Calculated properties

PET-MAD-S 1.6+D3(BJ) (machine-learned potential) run on Al4SbAs3 (P-43m), on the lattice of Ga4SbAs3 finished: longitudinal speed of sound in a polycrystal = 5.409 km/s, transverse speed of sound in a polycrystal = 3.059 km/s, elastic Debye temperature = 351.7 K
PBEsol run on Mg3ZnSe4 (No. 221) finished: longitudinal speed of sound in a polycrystal = 5.135 km/s, transverse speed of sound in a polycrystal = 2.987 km/s, elastic Debye temperature = 364.9 K
CHGNet 0.3.0 (machine-learned potential) run on fcc Ac finished: longitudinal speed of sound in a polycrystal = 1.909 km/s, transverse speed of sound in a polycrystal = 0.718 km/s, elastic Debye temperature = 67.96 K
Stillinger-Weber (force field) run on zinc-blende ZnSe finished: longitudinal speed of sound in a polycrystal = 4.324 km/s, transverse speed of sound in a polycrystal = 2.262 km/s, elastic Debye temperature = 265.7 K [lab value: longitudinal speed of sound = 4.27 km/s (298 K), transverse speed of sound = 2.46 km/s, Debye temperature = 271 K]
PET-OMat-S (machine-learned potential) run on CuO (Fm-3m) finished: longitudinal speed of sound in a polycrystal = 5.135 km/s, transverse speed of sound in a polycrystal = 1.210 km/s, elastic Debye temperature = 193.9 K [lab value: CuO (C2/c): Debye temperature = 390 K (calorimetric, low-temperature heat capacity)]
PBE run on B1 InN finished: longitudinal speed of sound in a polycrystal = 5.907 km/s, transverse speed of sound in a polycrystal = 3.404 km/s, elastic Debye temperature = 479.1 K [lab value: InN (P63mc): Debye temperature = 660 K (298 K)]
MEAM (force field) run on MnCo (No. 221) finished: longitudinal speed of sound in a polycrystal = 5.148 km/s, transverse speed of sound in a polycrystal = 1.977 km/s, elastic Debye temperature = 296.8 K
PET-OMat-S (machine-learned potential) run on CsCl-type AlRh, at the lattice parameters of MnRh finished: longitudinal speed of sound in a polycrystal = 5.987 km/s, transverse speed of sound in a polycrystal = 3.286 km/s, elastic Debye temperature = 453.6 K
r2SCAN run on HfCrC2 (No. 123) (remark: not the ground state) finished: longitudinal speed of sound in a polycrystal = 6.342 km/s, transverse speed of sound in a polycrystal = 3.516 km/s, elastic Debye temperature = 525.0 K
CHGNet 0.3.0 (machine-learned potential) run on purple plague (AuAl2) finished: longitudinal speed of sound in a polycrystal = 3.860 km/s, transverse speed of sound in a polycrystal = 0.801 km/s, elastic Debye temperature = 103.0 K [lab value: Debye temperature = 297 K (CaF2 type, calorimetric, from 1.4-4.2 K heat capacity, low-temperature calorimetry)]
MACE-MPA-0 (machine-learned potential) run on KSb2 (No. 227) finished: longitudinal speed of sound in a polycrystal = 3.267 km/s, transverse speed of sound in a polycrystal = 1.589 km/s, elastic Debye temperature = 166.8 K
PET-MAD-S 1.6 (machine-learned potential) run on alpha-CsPbI3 (No. 221) finished: longitudinal speed of sound in a polycrystal = 2.312 km/s, transverse speed of sound in a polycrystal = 1.238 km/s, elastic Debye temperature = 110.9 K
PET-OMat-S (machine-learned potential) run on WNb (No. 221) finished: longitudinal speed of sound in a polycrystal = 4.738 km/s, transverse speed of sound in a polycrystal = 2.044 km/s, elastic Debye temperature = 266.7 K
SevenNet-l3i5 (machine-learned potential) run on Rh (No. 225) finished: longitudinal speed of sound in a polycrystal = 5.808 km/s, transverse speed of sound in a polycrystal = 2.917 km/s, elastic Debye temperature = 401.8 K [lab value: longitudinal speed of sound = 6190 m/s, transverse speed of sound = 3470 m/s, Debye temperature = 480 K (0 K)]
GFN1-xTB (tight binding) run on zinc-blende BeSe finished: longitudinal speed of sound in a polycrystal = 6.480 km/s, transverse speed of sound in a polycrystal = 4.019 km/s, elastic Debye temperature = 513.0 K
r2SCAN run on wurtzite SiGe (P63mc) finished: longitudinal speed of sound in a polycrystal = 6.606 km/s, transverse speed of sound in a polycrystal = 4.025 km/s, elastic Debye temperature = 476.8 K
PET-OMat-S (machine-learned potential) run on gamma-CuI finished: longitudinal speed of sound in a polycrystal = 3.155 km/s, transverse speed of sound in a polycrystal = 1.451 km/s, elastic Debye temperature = 160.6 K [lab value: longitudinal speed of sound = 2.797 km/s (zincblende, single crystal, 300 K, Hill average of single-crystal constants, ultrasonic pulse), Debye temperature = 181 K (zincblende)]
PET-MAD-S 1.6+D3(BJ) (machine-learned potential) run on HfGeSi4N8 (No. 216) finished: longitudinal speed of sound in a polycrystal = 8.598 km/s, transverse speed of sound in a polycrystal = 4.850 km/s, elastic Debye temperature = 765.9 K
PBE run on NiO (No. 225) (remark: not the ground state; doubtful) finished: longitudinal speed of sound in a polycrystal = 5.981 km/s [lab value: longitudinal speed of sound = 6.58 km/s (298 K)]
SevenNet-l3i5 (machine-learned potential) run on La2FeAlO6 (No. 225) finished: longitudinal speed of sound in a polycrystal = 5.836 km/s, transverse speed of sound in a polycrystal = 3.709 km/s, elastic Debye temperature = 536.9 K
PET-OMat-S (machine-learned potential) run on face-centered cubic Zr finished: longitudinal speed of sound in a polycrystal = 4.274 km/s, transverse speed of sound in a polycrystal = 2.039 km/s, elastic Debye temperature = 239.4 K [lab value: Zr (P63/mmc): longitudinal speed of sound = 4.65 km/s (polycrystal, 293 K), transverse speed of sound = 2.3 km/s; Zr (hexagonal, P63/mmc): Debye temperature = 290 K]
PET-OMat-S (machine-learned potential) run on Cu3Au-type TiPt3 finished: longitudinal speed of sound in a polycrystal = 4.619 km/s, transverse speed of sound in a polycrystal = 2.452 km/s, elastic Debye temperature = 328.2 K
MACE-MPA-0 (machine-learned potential) run on Cd2MoSiO6 (No. 225) finished: longitudinal speed of sound in a polycrystal = 6.283 km/s, transverse speed of sound in a polycrystal = 2.716 km/s, elastic Debye temperature = 408.9 K
PBE run on tau-AlMn (No. 123) finished: longitudinal speed of sound in a polycrystal = 6.861 km/s, transverse speed of sound in a polycrystal = 4.023 km/s, elastic Debye temperature = 561.6 K
MACE-MPA-0 (machine-learned potential) run on HfN (Fm-3m), on the lattice of TiN finished: longitudinal speed of sound in a polycrystal = 7.237 km/s, transverse speed of sound in a polycrystal = 3.680 km/s, elastic Debye temperature = 579.2 K [lab value: unstrained HfN (B1, Fm-3m): Debye temperature = 421 K (calorimetric, computed per mole of metal atoms only, low-temperature specific heat)]
MACE-MPA-0 (machine-learned potential) run on Mo4AlSe8 (No. 216) finished: longitudinal speed of sound in a polycrystal = 4.529 km/s, transverse speed of sound in a polycrystal = 2.387 km/s, elastic Debye temperature = 288.8 K
CHGNet 0.3.0 (machine-learned potential) run on PbSe (No. 225), at the lattice parameters of SnSe finished: longitudinal speed of sound in a polycrystal = 2.789 km/s, transverse speed of sound in a polycrystal = 0.735 km/s, elastic Debye temperature = 82.40 K [lab value: unstrained PbSe (Fm-3m): Debye temperature = 138 K (200 K, calorimetric); unstrained PbSe (NaCl type, Fm-3m): longitudinal speed of sound = 3220 m/s, or 3.22 km/s, transverse speed of sound = 1760 m/s, or 1.76 km/s]
PBEsol run on wurtzite GaAs (No. 186) finished: longitudinal speed of sound in a polycrystal = 4.901 km/s, transverse speed of sound in a polycrystal = 2.804 km/s, elastic Debye temperature = 326.1 K [lab value: GaAs (F-43m): longitudinal speed of sound = 5150 m/s, transverse speed of sound = 3.35 km/s (300 K); GaAs (cubic, F-43m): Debye temperature = 345 K (300 K)]
GFN1-xTB (tight binding) run on Ge3Si7 (No. 8) finished: longitudinal speed of sound in a polycrystal = 6.743 km/s, transverse speed of sound in a polycrystal = 3.742 km/s, elastic Debye temperature = 438.8 K
PET-MAD-S 1.6+D3(BJ) (machine-learned potential) run on TiGeSi4N8 (No. 216) finished: longitudinal speed of sound in a polycrystal = 10.48 km/s, transverse speed of sound in a polycrystal = 6.233 km/s, elastic Debye temperature = 992.9 K
GFN1-xTB (tight binding) run on GeSi11 (No. 8) finished: longitudinal speed of sound in a polycrystal = 7.772 km/s, transverse speed of sound in a polycrystal = 4.371 km/s, elastic Debye temperature = 515.4 K
PBEsol run on Ga2AlAs3 (I-4m2) finished: longitudinal speed of sound in a polycrystal = 5.193 km/s, transverse speed of sound in a polycrystal = 2.982 km/s, elastic Debye temperature = 346.0 K